Simulation summary

At the sX-LDA level, rock salt BaPo(110) (7.5 Å film) shows an ionization energy of 3.83 eV.

According to mBEEF, TaZr₃Se₈ (#166) has a computed band gap of 0.00 eV.

At the DFT-r2SCAN level, the (001) surface of Rh2B (Pnnm) (6.3 Å film) shows a mean distance to the nearest neighbour of 2.043 Å, a distance between the film's outermost nuclei of 4.705 Å and a shortest distance between two atoms of 2.024 Å.

According to DFT-HSE06, the (110) surface of MgScRhPd (F-43m) (11.2 Å film) (remark: doubtful: it includes the strain energy of another functional's geometry) has a surface energy of 1.44 J/m2.

At the DFT (LDA) level, the (110) surface of M-YTaO4 (C2/c) (14.2 Å film) shows a computed smallest direct gap of 3.902 eV. Measurements on bulk YTaO4 (C2/c) find an optical gap of 5.0 eV (single crystal, absorption edge from Tauc plots of polarized transmittance).

According to DFT (LDA), Cu₃Li₁₂Se₂Br₁₃ (#8) (far pair) (remark: doubtful: the moment doesn't fit the electron count, so bands are partly filled on this k-mesh) has a net spin moment of the cell of 0.828 μB and a largest spin moment on one atom of 0.594 μB.

According to DFT-r2SCAN, copper at the nickel position in rutile NiF₂ (#136) (1 in 8) has a lattice constant a of 4.629 Å, a lattice constant c of 3.087 Å, a mean distance from the doped site to its 6 nearest neighbours of 2.026 Å and a change in volume per atom of -0.042 %.

According to MACE-MPA-0 (machine-learned potential), tin at the silicon position in Sc₃SiC (#221) (1 in 8) has a substitution energy of -0.57 eV.